[PBE+U] SrLa2NiO5 [I4/mcm]: magnetization M = 0.2 μB/atom
[r²SCAN] Sr₃Mn₂O₅ [Immm]: magnetization M = 0.8 μB/atom
[GGA-PBEsol] CaMn₂As₂ [P3̄m1], +2% biaxial strain in the (0001) plane: magnetization M = 0.0 μB/atom
[HSEsol] Ruddlesden-Popper Sr₂MnO₄, +1.6% biaxial strain in the (001) plane: magnetization M = 0.0 μB/atom
[DFT-LDA] VZr₃N₄ [Cmmm]: magnetization M = 0.1 μB/atom
[GGA-PBE] Au₂Co₇Sn₃ [P3m1]: magnetization M = 0.7 μB/atom
[GGA-PBE] Fe₂RhNi [P4/mmm], +1.5% uniaxial strain along [001]: magnetization M = 1.9 μB/atom
[GGA-PBEsol] vanadium(III) oxide chloride, free-standing 2D crystal, -1% biaxial strain in its plane: magnetization M = 0.7 μB/atom
[r²SCAN+rVV10] NbFe₆Ge₆ [P6/mmm], spins alternating (0001) planes: magnetization M = 0.0 μB/atom
[HSE] FePb₂SbO₆ [P4/mmm], at 4 GPa: magnetization M = 0.5 μB/atom
[r²SCAN] V₂GeO₄F₂ [Pnma], -2% biaxial strain in the (100) plane: magnetization M = 0.4 μB/atom
[WC] Bi₂RuFeO₆ [R3]: magnetization M = 0.4 μB/atom
[PBE+U] Pb₂CrGaO₅ [Ima2]: magnetization M = 0.0 μB/atom
[PBE+U] MgV2Nb2O9 [Cmc21]: magnetization M = 0.0 μB/atom
[GGA-PBEsol] triiron tetraselenide [C2/m], spins ferromagnetic (remark: doubtful): magnetization M = 0.4 μB/atom; vs measured: Fe3Se4 (C2/m): saturation moment per atom 0.09857 μB (experimental value quoted from Adachi 1961)
[r²SCAN+D3(BJ)] CuF2 [Pbca], +0.5% uniaxial strain along [100]: magnetization M = 0.0 μB/atom
[r²SCAN] CdNi₂Zn₇O₁₀ [P3m1]: magnetization M = 0.0 μB/atom
[GGA-PBEsol] RuRhAl [Pmmm]: magnetization M = 0.2 μB/atom
[optB88-vdW] CoNiCu [Fmm2]: magnetization M = 0.7 μB/atom
[r²SCAN] CdCo₂Zn₇O₁₀ [P3m1]: magnetization M = 0.3 μB/atom
[optB88-vdW] V₃Fe₃Sn₂ [P6̄m2], +4.5% uniaxial strain along [0001]: magnetization M = 0.8 μB/atom
[PBE+U] Co₄TiGeO₈ [Cm]: magnetization M = 0.9 μB/atom
[DFT-LDA] Ni₃Pt [R3̄m]: magnetization M = 0.5 μB/atom; vs measured: Ni0.75Pt0.25 (alloy): saturation moment per atom 0.44 μB
[PW91] ilmenite TiFeO₃ [R3̄]: magnetization M = 0.8 μB/atom
[GGA-PBEsol] RbFe₂Se₃ [Cmcm], on the lattice of CsFe2Se3: magnetization M = 1.0 μB/atom
[PBE+U] Mn₃NiF₈ [P2/m]: magnetization M = 0.2 μB/atom
[r²SCAN] Cs₂VFeF₈ [P2/c]: magnetization M = 0.2 μB/atom
[GGA-PBEsol] ScBiFe2O6 [R3], spins ferromagnetic: magnetization M = 1.0 μB/atom
[GGA-PBE] Mn₄Ga₅Sn [P4/m]: magnetization M = 0.0 μB/atom
[GGA-PBEsol] PbRuO₃S [Amm2]: magnetization M = 0.2 μB/atom
[WC+U] sodium ferrite [C2/m], -1% biaxial strain in the (100) plane: magnetization M = 0.0 μB/atom; vs measured: unstrained NaFeO2 (R-3m): saturation moment per atom 1.25 μB (in a saturating field, pulsed-field magnetization to 25 T)
[GGA-PBE] CoCdSn₄ [I4/mcm]: magnetization M = 0.1 μB/atom